compound & space group & system & functional & result & lab value \\
\hline
ordered Si$_{1.5}$Ge$_{0.5}$C & Cmc2$_{1}$, No. 36 & - & DFT-PBE & E$_{f}$ 0.2 eV per atom & - \\
TaNb$_{2}$P$_{3}$ & P$\bar{6}$m2, No. 187 & - & DFT (LDA) & E$_{f}$ -1.1 eV per atom & - \\
CsFeRhF$_{6}$ & Imma, No. 74 & - & PBE+U & net magnetization 0.4 μB per atom & - \\
Ge$_{3}$C$_{2}$ & Imm2, No. 44 & - & DFT (LDA) & atomic volume 14 Å3/atom & - \\
InScO$_{3}$ & P6$_{3}$/mmc, No. 194 & - & DFT-PBE & atomic volume 13 Å3/atom & - \\
AlB$_{5}$N$_{6}$ & Amm2, No. 38 & under an applied pressure of 6 GPa & PBE0@PBE & theoretical smallest valence-to-conduction band gap at the same k-point 4.626 eV & - \\
alpha-magnesium bismuthide & - & - & SevenNet-0 (machine-learned potential) & bulk modulus 29 GPa & bulk modulus = 37 GPa (trigonal CaAl2Si2-type, 300 K, equation of state fit to powder XRD) \\
CoNiO$_{2}$ & R$\bar{3}$m, No. 166 & +1.5% uniaxial deformation along [0001] & DFT (LDA) & net magnetization 0.3 μB per atom & - \\